Calculated properties

compound, symmetry, system, theory, remark, result, experiment
lead silicide PbSi2, "I4/mmm, No. 139", -, PBEsol, -, volumetric mass density 7.120 g cm⁻³; average nearest-neighbor distance 2.693 Å; cell parameter a 3.379 Å; c 10.76 Å; mean Pb-site bond distance (CN = 14) 3.304 Å, -
Cu3Au-type Ir3Sc, -, -, PBEsol, -, volumetric mass density 17.41 g cm⁻³; average nearest-neighbor distance 2.757 Å; cell parameter a 3.899 Å; mean Ir-site bond distance (CN = 12) 2.757 Å, -
ordered Zn0.5Cd0.5Fe2O4, "F-43m, No. 216", -, PBEsol, not the ground state, volumetric mass density 5.719 g cm⁻³; average nearest-neighbor distance 2.002 Å; cell parameter a 8.502 Å; mean Fe-site bond distance (CN = 6) 2.012 Å, -
InGaPSb, Pmm2, -, PBEsol, -, volumetric mass density 5.216 g cm⁻³; average nearest-neighbor distance 2.519 Å; cell parameter a 4.186 Å; b 4.251 Å; c 6.034 Å; mean P-site bond distance (CN = 4) 2.507 Å, -
HfGeO4, "P-4m2, No. 115", -, PBEsol, -, volumetric mass density 8.395 g cm⁻³; cell parameter a 3.415 Å; c 5.344 Å, -
cubic TiSrO3, -, -1.2% uniaxial strain parallel to [110], PBEsol, -, volumetric mass density 5.184 g cm⁻³; average nearest-neighbor distance 2.099 Å; minimum first-shell distance around Sr 2.722 Å; longest Sr–neighbour distance in the first coordination sphere 2.764 Å; average Poisson strain 0.301 %, unstrained TiSrO3 (Pm-3m): density 5.123 g/cm³ (298 K)
ScSbSTe2, "R3m, No. 160", -, PBE+D3(BJ), -, volumetric mass density 5.550 g cm⁻³; average nearest-neighbor distance 2.791 Å; cell parameter a 4.030 Å; c 28.97 Å; mean Sc-site bond distance (CN = 3) 2.558 Å, -
ordered ScGa0.5Al0.5O3, "R3, No. 146", -, PBE, -, volumetric mass density 4.446 g cm⁻³; average nearest-neighbor distance 1.955 Å; cell parameter a 5.171 Å; c 13.68 Å; mean Ga-site bond distance (CN = 6) 2.046 Å, -
niobium sulfide Nb2S5, "C2, No. 5", -, PBE, -, volumetric mass density 3.050 g cm⁻³; average nearest-neighbor distance 2.296 Å; cell parameter a 10.35 Å; b 6.636 Å; c 7.270 Å; lattice parameter β (conventional cell) 131.0 degrees, -
ordered Si0.5Ge0.5O2, "P21212, No. 18", -, PBE, -, volumetric mass density 5.247 g cm⁻³; average nearest-neighbor distance 1.822 Å; cell parameter a 4.236 Å; b 4.682 Å; c 5.256 Å; mean Si-site bond distance (CN = 6) 1.821 Å, -
ScIn2YN4, C2/m, -, r2SCAN, -, volumetric mass density 6.770 g cm⁻³; average nearest-neighbor distance 2.306 Å; cell parameter a 10.78 Å; b 3.341 Å; c 5.805 Å; lattice parameter β (conventional cell) 100.2 degrees, -
Ru-Ni-Al compound RuNiAl2, "P4/mmm, No. 123", -, PBEsol, -, volumetric mass density 7.055 g cm⁻³; average nearest-neighbor distance 2.537 Å; cell parameter a 2.976 Å; c 5.679 Å; mean Al-site bond distance (CN = 14) 2.707 Å, -
gallium antimonide GaSb, -, -, PBE, -, volumetric mass density 5.323 g cm⁻³; average nearest-neighbor distance 2.687 Å; cell parameter a 6.205 Å; mean Ga-site bond distance (CN = 4) 2.687 Å, "density 5.619 g/cm³ (single crystal, 293 K), a = 6.095 Å (diamond-like)"
Sn3SeTe2, "C2/m, No. 12", -, r2SCAN, -, volumetric mass density 6.247 g cm⁻³; average nearest-neighbor distance 3.073 Å; cell parameter a 7.657 Å; b 13.29 Å; c 7.656 Å; lattice parameter β (conventional cell) 109.6 degrees, -
ordered Sn0.5Ge0.5S, "P4/mmm, No. 123", -, PBE, -, volumetric mass density 4.679 g cm⁻³; average nearest-neighbor distance 2.828 Å; cell parameter a 4.003 Å; c 5.657 Å; mean S-site bond distance (CN = 6) 2.830 Å, -
Nb-Co-Cu compound Nb6CoCu, "Pm-3, No. 200", -0.8% uniaxial strain parallel to [001], r2SCAN, -, volumetric mass density 8.673 g cm⁻³; average nearest-neighbor distance 2.581 Å; minimum first-shell distance around Nb 2.486 Å; longest Nb–neighbour distance in the first coordination sphere 3.109 Å; average Poisson strain 0.179 %, -
ordered Ge0.25Si0.75O2, "Cmmm, No. 65", -, PBEsol, -, volumetric mass density 4.785 g cm⁻³; average nearest-neighbor distance 1.783 Å; cell parameter a 5.988 Å; b 6.033 Å; c 5.474 Å; mean Ge-site bond distance (CN = 6) 1.872 Å, -
aluminum nitride AlN, -, -, LDA, -, volumetric mass density 3.318 g cm⁻³; average nearest-neighbor distance 1.879 Å; cell parameter a 3.093 Å; c 4.954 Å; mean N-site bond distance (CN = 4) 1.882 Å, "density 3.26 g/cm³ (2H), a = 3.112, c = 4.981 Å (wurtzite)"
Sr2CrWO6, Fm-3m, -, PBEsol, -, volumetric mass density 7.141 g cm⁻³; average nearest-neighbor distance 2.106 Å; cell parameter a 7.784 Å; mean Cr-site bond distance (CN = 6) 1.948 Å, a = 7.818 Å (X-ray powder diffraction)
lead calcium tin oxide PbCaSn2O6, "I-42m, No. 121", -, r2SCAN, -, volumetric mass density 7.387 g cm⁻³; average nearest-neighbor distance 2.154 Å; cell parameter a 5.631 Å; c 8.234 Å; mean Sn-site bond distance (CN = 6) 2.057 Å, -
C15 Fe2Zr, "Fd-3m, No. 227", -, PBEsol, -, volumetric mass density 8.088 g cm⁻³; average nearest-neighbor distance 2.592 Å; cell parameter a 6.933 Å; mean Fe-site bond distance (CN = 6) 2.451 Å, "density 7.69 g/cm³, a = 7.04 Å (MgCu2 type (C15))"
TaP2VO10, "Amm2, No. 38", -, PBEsol, -, volumetric mass density 4.126 g cm⁻³; average nearest-neighbor distance 1.649 Å; cell parameter a 6.537 Å; b 6.735 Å; c 8.296 Å; mean P-site bond distance (CN = 5) 1.705 Å, -
thorium boride ThB6, "Pm-3m, No. 221", -0.8% equibiaxial strain in (001), r2SCAN, -, volumetric mass density 7.217 g cm⁻³; average nearest-neighbor distance 1.812 Å; minimum first-shell distance around B 1.610 Å; longest B–neighbour distance in the first coordination sphere 1.752 Å; εzz (z normal to the (001) plane) 0.117 %, "unstrained ThB6 (cubic, Pm-3m): density 7.09 g/cm³ (theoretical (X-ray) density)"
Mn6InSn, P-6m2, -, PBE, not the ground state, volumetric mass density 8.357 g cm⁻³; average nearest-neighbor distance 2.530 Å; cell parameter a 5.480 Å; c 4.303 Å; mean In-site bond distance (CN = 12) 2.757 Å, -